Within r²SCAN, Ca2BiTaO6 (R3) is found to have an average volume per atom of 14.0 Å³ per atom.

Within SCAN, tetragonal Ba2YAgO3Te (P-421m) is found to have an average volume per atom of 21.3 Å³ per atom.

monoclinic ZnGa4SnSi3O15 (P21/m) was studied in HSE06, where its average volume per atom equals 11.9 Å³ per atom.

RuSb32O47 (P1) was studied in r2SCANh, where its average volume per atom equals 17.2 Å³ per atom.

trigonal HgBe7Te8 (P3m1) was studied in r2SCAN+rVV10, where its average volume per atom equals 23.9 Å³ per atom.

monoclinic Li4CuGa2SbS8 (Pc) was studied in r2SCAN+rVV10, where its average volume per atom equals 20.0 Å³ per atom.

tetragonal Ta17Se3S4 (P4/nmm) was studied in r2SCAN+rVV10, where its average volume per atom equals 17.8 Å³ per atom.

Within r²SCAN, monoclinic SrB6O10 (P21) is found to have an average volume per atom of 8.1 Å³ per atom.

trigonal Cu2S (P3121) (no spin) was studied in r²SCAN, where its average volume per atom equals 14.4 Å³ per atom. In the lab, Cu2S (P43212) shows a volume of 15.02 Å³/atom (diffraction).

monoclinic Rb4Fe16GeTe19 (C2) was studied in r²SCAN, where its average volume per atom equals 30.2 Å³ per atom.

Within HSE06+D3, orthorhombic (NO2)8Ag(PF6)7F6 (Cmmm) is found to have an average volume per atom of 12.6 Å³ per atom.

Ni3Cr4O9 (C2/c) was studied in r²SCAN, where its average volume per atom equals 9.6 Å³ per atom.

BeGaAl2GeN5 (C2221) was studied in r²SCAN, where its average volume per atom equals 10.1 Å³ per atom.

Within rev-vdW-DF2, monoclinic C2F4 (P21/c) is found to have an average volume per atom of 12.9 Å³ per atom.

hexagonal Ni3InN (P63/mmc) was studied in r²SCAN, where its average volume per atom equals 11.6 Å³ per atom.

Sb2O3 (Fd-3m) was studied in r2SCAN+rVV10, where its average volume per atom equals 17.1 Å³ per atom. In the lab, Sb2O3 (Fd-3m) shows a volume of 17.34 Å³/atom (diffraction).

Within HSE06, tetragonal BiCuOTe (P4/nmm) is found to have an average volume per atom of 19.5 Å³ per atom.

Within r²SCAN, rhombohedral LiSc6RhBr12 (R-3) is found to have an average volume per atom of 27.0 Å³ per atom.

rhombohedral LiB (R-3m) was studied in r2SCAN+D4, where its average volume per atom equals 10.9 Å³ per atom.

Within r²SCAN, orthorhombic YCoAl (Pnma) is found to have an average volume per atom of 17.9 Å³ per atom.

Within r2SCAN+rVV10, trigonal CaSnTeO6 (P-31c) is found to have an average volume per atom of 13.2 Å³ per atom.

rhombohedral MgB2N2 (R-3m) was studied in r²SCAN, where its average volume per atom equals 7.2 Å³ per atom.

Within r2SCAN+rVV10, TiO2 (Pmmn) is found to have an average volume per atom of 11.0 Å³ per atom. In the lab, TiO2 (P42/mnm) shows a volume of 10.41 Å³/atom (diffraction).

rhombohedral Sr10Sb2Te7 (R-3m) was studied in r2SCAN+rVV10, where its average volume per atom equals 37.9 Å³ per atom.

tetragonal V2O5 (P4/nmm) was studied in r2SCAN+U, where its average volume per atom equals 13.0 Å³ per atom. Measurements on V2O5 (Pmmn) find a volume of 12.65 Å³/atom (diffraction).

Ni4Zn5As4 (P-43m) was studied in r²SCAN, where its average volume per atom equals 14.5 Å³ per atom.

Within r²SCAN, orthorhombic Ta9S5 (Aem2) is found to have an average volume per atom of 17.8 Å³ per atom.

Within HSE06, ZnBeGeSiN4 (Pc) is found to have an average volume per atom of 9.8 Å³ per atom.

monoclinic LaAsO3 (P21/m) was studied in r2SCAN+rVV10, where its average volume per atom equals 14.0 Å³ per atom.

Within HSEsol, trigonal Ba23HgSb8(BO3)8 (P3m1) is found to have an average volume per atom of 24.0 Å³ per atom.

Within r2SCAN+rVV10, triclinic BiMg3Al5Te9 (P1) is found to have an average volume per atom of 32.3 Å³ per atom.

Within r²SCAN, cubic HfAs2O7 (Pa-3) is found to have an average volume per atom of 16.9 Å³ per atom.